Formula & Space group & Case & Functional & Remark & Result & observed \\
\hline
CoNiB (cobalt nickel boride) & Ima2 & Mn_Co defect, 25% Mn-doped & r2SCAN meta-GGA & - & average DOS within approximately ±0.4 eV of the Fermi level 0.656 states/eV per atom; spin polarisation near the Fermi level -47.17 %; cell spin magnetic moment 8.167 Bohr magnetons; maximum site-projected spin moment 3.125 Bohr magnetons & - \\
(100)-oriented MnP-type chromium phosphide surface & Pnma & 8.0-Å-thick slab & GGA-PBE & doubtful & net spin moment 0.00 μ_B/atom & - \\
ordered Ag5PS4I0.5Cl1.5 & Cm & - & r2SCAN meta-GGA & - & electron effective mass 0.24 mₑ & - \\
(010)-oriented ordered Hf0.5Ti0.5O2 surface & Pc & 10.5-Å-thick slab & optB88-vdW & - & calculated minimum direct band gap 3.308 eV & - \\
Pt-Cu compound PtCu5 & C2/m & - & GGA-PBE & - & formation energy per atom -0.08 eV/atom & - \\
In3NPAs & Imm2 & - & SevenNet-0 (machine-learned potential) & - & bulk elastic modulus 61 GPa & - \\
CoNiSi4 (cobalt nickel silicide) & - & (11-20)-oriented film, roughly 9 Å in thickness, corresponding to a {110} face of the cubic parent & r2SCAN meta-GGA & - & average DOS within approximately ±0.2 eV of the Fermi level 0.358 states/eV per atom & - \\
(010)-oriented In2GaP2As surface & Imm2 & 8.2-Å-thick slab & GGA-PBEsol & - & IP 5.01 eV & - \\
InGaP2 & P3m1 & (11-20) surface, 4.0 Å film & GGA-PBE & - & surface energy per unit area 0.43 J/m2 & - \\
Sr-Pd-Pb compound Sr4PdPb & Pmn2_1 & - & PET-OMAD-S (machine-learned potential) & - & formation energy per atom -0.44 eV/atom & - \\
AlIn2Ga3As6 & P31m & - & DFT-LDA & doubtful: the gap is so narrow that the bands may be crossed or inverted & calculated band-gap energy 0.06 eV & - \\
KAg2SbTe4 & I-42m & - & GGA-PBEsol & doubtful: the gap is so narrow that the bands may be inverted & directionally averaged hole effective mass (harmonic mean) 0.480 mₑ & - \\
HfZrSnS6 & - & sheet & GGA-PBEsol & - & conduction band minimum below the vacuum level 5.89 eV & - \\
rock-salt SrS & Fm-3m & - & vdW-DF-C09 & - & V/N 26.7 Å³/atom & volume = 27.27 Å³/atom (diffraction) \\
TiSiN2O & P2_1 & - & RPBE & doubtful: it includes the strain energy of another functional's geometry & formation energy per atom -1.49 eV/atom & - \\
Ti-Ta-W compound TiTaW2 & Cmm2 & - & DFT-LDA & - & formation energy per atom -0.02 eV/atom & - \\
galena (PbS) & Fm-3m & neutral Pb vacancy, 32-atom cell, S-rich & GGA-PBEsol & - & E_form 1.27 eV & - \\
WMoS4 & P-6m2 & Fe substituting for Mo, 1 in 4 & PBE+D3(BJ) & - & maximum site-projected spin moment 1.763 Bohr magnetons & - \\
ordered CdSe0.5S0.5 & P-4m2 & - & r2SCAN meta-GGA & - & shear modulus (VRH average) 16.05 GPa; Young's modulus (Voigt–Reuss–Hill average) 43.97 GPa; alloy formation enthalpy from the F-43m parent compounds CdSe and CdS 5.687 meV/atom; Poisson's ratio ν_H in the Hill approximation 0.370; polycrystalline P-wave velocity 3.890 km/s; transverse acoustic velocity v_T in polycrystalline form 1.770 km/s & - \\
Pb4SnSe5 & R-3m & - & PET-OMAD-S (machine-learned potential) & - & V/N 28.0 Å³/atom & - \\
AgGaO2 (silver gallium oxide) & P3m1 & (11-20) surface plane, 4.8-Å-thick slab & WC & doubtful: the cells may differ in a second way, such as a distortion that only some of them made, so their differences needn't come from the stated change & conduction band minimum below the vacuum level 5.11 eV & - \\
ThAl2 & P6/mmm & (11-20) surface, 8.8 Å film & BLYP & - & workfunction 3.71 eV & - \\
Al6Se5S & Cm & neutral Se interstitial, 36-atom cell, from the pure elements & MACE-MPA-0+D3(BJ) (machine-learned potential) & - & E_form -0.38 eV & - \\
Ba4Zr2SnPbO12 & I4/mmm & - & r2SCAN meta-GGA & doubtful: it includes the strain energy of another functional's geometry & formation energy per atom -2.96 eV/atom & - \\